Computed values

1. In₂HfS₃ [P2₁/m]: HSEsol V/N 24 A^3/atom
2. Hf₄ZrC₅ [I4/m]: r2SCAN+rVV10 V/N 13 A^3/atom
3. AgHg₂GaS₄ [I4̄2m]: r2SCAN+rVV10 V/N 23 A^3/atom
4. Ba₃ScTe₅ [P6₃/mcm]: r2SCAN+rVV10 V/N 34 A^3/atom
5. ScTi₂Sn [Cmcm]: DFT (r2SCAN) V/N 21 A^3/atom
6. Y₂In₂Se₅ [P3m1]: r2SCAN+rVV10 V/N 28 A^3/atom
7. HoPt₇Si₂ [I4/mmm]: DFT (r2SCAN) V/N 16 A^3/atom
8. Li₂MgTiO₄ [I4̄m2]: DFT (r2SCAN) V/N 9 A^3/atom
9. CaMgO2 [Pmmn]: DFT (r2SCAN) V/N 12 A^3/atom
10. paraelectric SrBi₂Ta₂O₉ [I4/mmm]: DFT (r2SCAN) V/N 13 A^3/atom [measured: volume = 13.85 Å³/atom (diffraction)]
11. CdAl₄As₄Se [R3m]: DFT (r2SCAN) V/N 24 A^3/atom
12. YAuZn₁₁ [C2/m]: DFT (r2SCAN) V/N 16 A^3/atom